Q: What does HSE06 give for CPbSeSi (R3m, No. 160) (at 2 GPa)?
A: The calculated direct gap Eg,dir is 1.489 eV.

Task: estimate the PW91 result for high quartz (O2Si) (-2.25% uniaxial strain along [0001]).
Answer: calculated direct gap Eg,dir 5.904 eV
Experimentally, unstrained O2Si (P42/mnm) has an optical gap of 8.75 eV (single crystal, 290 K, optical absorption threshold).

Q: What does PBE give for Nb2O5 (Pmm2, No. 25) (+1.5% biaxial strain in the (001) plane)?
A: The calculated direct gap Eg,dir is 2.054 eV.
When unstrained Nb2O5 (orthorhombic, Pbam) is measured, the band gap is 3.5 eV.

Task: estimate the PBEsol result for wurtzite AlSb (P63mc, No. 186) (+3% shear strain between [1-100] and [0001]).
Answer: calculated direct gap Eg,dir 0.912 eV
When unstrained AlSb (zincblende, F-43m) is measured, the smallest direct gap is 2.39 eV (0 K).

Q: What does PBE+D3(BJ) give for MgO (Fm-3m, No. 225) (-0.8% uniaxial strain along [111])?
A: The calculated direct gap Eg,dir is 5.133 eV.
Experimentally, unstrained MgO (Fm-3m) has a band gap of 7.7 eV (approximate).

Task: estimate the PBE0@PBE result for BGaP2 (R3m, No. 160).
Answer: calculated direct gap Eg,dir 2.628 eV

Task: estimate the optB86b-vdW result for Li2NbS6Ta (R3, No. 146).
Answer: calculated direct gap Eg,dir 0.936 eV

Q: What does PBE0@PBE give for zinc-blende SZn (F-43m, No. 216) (-1.6% uniaxial strain along [001])?
A: The calculated direct gap Eg,dir is 3.872 eV.
When unstrained SZn (zincblende, F-43m) is measured, the band gap is 3.68 eV (300 K).